Simulation summary

rhombohedral CdGa$_4$Bi$_4$S (R3m) by PBEsol => bulk modulus B 44 GPa
orthorhombic KNa$_4$I$_5$(100) slab (Immm), 4.6 Å thick by r2SCAN+D3(BJ)-ATM => surface formation energy 0.26 J/m²
Ba3SrPt3 (R-3) by r2SCAN+SOC => atomic volume 34.1 Å³ per atom
monoclinic BaSrCrO$_4$(010) slab (P2$_1$/m), 8.7 Å thick by PBEsol => magnetization M 0.29 Bohr magnetons per atom
NbNi2Te2Se (P-1), neutral Ni-on-Se antisite, 36-atom cell by HSE06 => density of states within about 0.4 eV of the Fermi energy 0.326 states/eV per atom
Sr2PtAl (R3m), (11-20) surface, 4.3 Å film by MS-B86bl (remark: doubtful) => density of states within about 0.2 eV of the Fermi energy 0.560 states/eV per atom
triclinic ScSeS (P$\bar{1}$) by r2SCAN-L (remark: doubtful: it includes the strain energy of another functional's geometry) => E$_{form}$ -1.65 eV per atom
trigonal Pd$_2$In$_3$ (P$\bar{3}$m1), Ti incorporated on the In sublattice ($\mathrm{Ti_{In}}$) (11-fold site), dopant: Ti, 16.7% by LDA => density of states within about 0.4 eV of the Fermi energy 0.455 states/eV per atom
Pd9AgSn2 (P4/mmm), Co substituting for Pd (site 2 of 4), 1 in 18 by PBEsol => density of states within about 0.4 eV of the Fermi energy 0.818 states/eV per atom, DOS spin polarization near E$_F$ -17.86 %, total magnetic moment per cell 2.369 μB, highest spin moment of any atom 1.695 μB
hexagonal NaBeP(11$\bar{2}$0) slab (P6$_3$/mmc), 7.3 Å thick by r2SCAN => surface formation energy 1.01 J/m²
ThSnI6 (P-31c) by r2SCAN => lattice parameter along the a axis 7.688 Å, c lattice constant 14.16 Å
FePt4Pd, (101) film, about 11 Å thick, with Au for the outermost Pt by HSE12s => magnetization M 0.82 Bohr magnetons per atom
orthorhombic ZrPd$_2$Cu(100) slab (Pmmn), 9.1 Å thick by r2SCAN => mean nearest-neighbour (NN) spacing 2.701 Å, extent of the slab's atomic coordinates along the surface normal 6.874 Å, minimum interatomic distance 2.689 Å
hexagonal Ti$_3$PtC$_2$ (P6$_3$/mmc), neutral missing Ti atom ($\mathrm{v_{Ti}}$) (3-fold site), cell size N$_{atoms}$ = 48 by HLE17 => density of states within about 0.4 eV of the Fermi energy 0.588 states/eV per atom
tetragonal Hf$_4$NiSn(101) slab (P4/mcc), 4.2 Å thick by PBEsol => surface formation energy 1.76 J/m²
tetragonal Sc$_2$IrCu (P4/mmm), neutral missing Ir atom ($\mathrm{v_{Ir}}$), 32-atom host supercell, chemical potentials taken from the elemental phases by r2SCAN+rVV10 => E$_f$ 2.69 eV
orthorhombic Cd$_2$HgS$_2$Te(010) slab (Imm2), 12.9 Å thick by r2SCAN => surface formation energy 0.43 J/m²
hexagonal TiVMo$_2$N$_4$ (P$\bar{6}$m2) by HSE06 => density of states within about 0.4 eV of the Fermi energy 0.298 states/eV per atom
trigonal MgScGa (P31m) by MS0 => density of states within about 0.4 eV of the Fermi energy 0.391 states/eV per atom
Ru2CoNi (P-6m2), (11-20) surface, 5.2 Å film by r2SCAN => density of states within about 0.2 eV of the Fermi energy 1.383 states/eV per atom, DOS spin polarization near E$_F$ 3.40 %, highest spin moment of any atom 2.019 μB
rhombohedral lanthanum cobalt manganese oxide (R$\bar{3}$) by r2SCAN => atomic volume 11.6 Å³ per atom
monoclinic Nb$_5$In$_2$ (C2/m) by HSE06 (remark: doubtful: it includes the strain energy of another functional's geometry) => E$_{form}$ -0.04 eV per atom
Cd3HgZnS5 (P1), Cu substituting for Cd (site 1 of 3), 1 in 9 by r2SCAN => lattice parameter along the a axis 4.033 Å, unit cell dimension b 5.744 Å, c lattice constant 10.75 Å, average distance from the dopant site to its 4 nearest neighbors 2.310 Å, change in cell volume per atom -2.619 %
tetragonal potassium tetrafluoridobromate(III) (I4/mcm) by r2SCAN => lattice parameter along the a axis 6.170 Å, c lattice constant 11.06 Å [expt.: a = 6.174, c = 11.103 Å (diffraction)]
rhombohedral Y$_4$RuCu$_2$Zn(11$\bar{2}$0) slab (R$\bar{3}$m), 12.2 Å thick by PBEsol => surface formation energy 1.21 J/m²
BiCo2F9 (P321) by r2SCAN (remark: not the ground state; doubtful: the cell's symmetry or starting geometry may have kept it from a lower structure) => lattice parameter along the a axis 5.067 Å, c lattice constant 7.292 Å
antiperovskite Cr$_3$GaN (Pm$\bar{3}$m), P incorporated on the N sublattice ($\mathrm{P_{N}}$), 1-in-8 replacement by r2SCAN => density of states within about 0.4 eV of the Fermi energy 0.944 states/eV per atom
trigonal HfMoGe (P31m), Zr incorporated on the Hf sublattice ($\mathrm{Zr_{Hf}}$), 1-in-9 replacement by r2SCAN => lattice parameter along the a axis 7.141 Å, c lattice constant 3.492 Å, average distance from the dopant site to its 11 nearest neighbors 2.934 Å, change in cell volume per atom 0.238 %
Sc4Pt3Ga (R-3m), Si substituting for Ga, 1 in 4 by r2SCAN => density of states within about 0.4 eV of the Fermi energy 0.555 states/eV per atom
In3Al2AsSb4 (C2), neutral Sb vacancy (next to 2 Al and 2 In), 30-atom cell, from the pure elements by HSE06 (remark: doubtful: it includes the strain energy of another functional's geometry) => E$_f$ 3.46 eV
Y3Ge2Si2 (C2/m), (001) surface, 13.4 Å film by r2SCAN => mean nearest-neighbour (NN) spacing 2.633 Å, extent of the slab's atomic coordinates along the surface normal 11.53 Å, minimum interatomic distance 2.392 Å
tetragonal DyAgTe$_2$ (P$\bar{4}$2$_1$m) by PBEsol+SOC => density of states within about 0.2 eV of the Fermi energy 2.055 states/eV per atom, highest spin moment of any atom 4.556 μB, magnitude of the largest atomic orbital magnetic moment 3.220 μB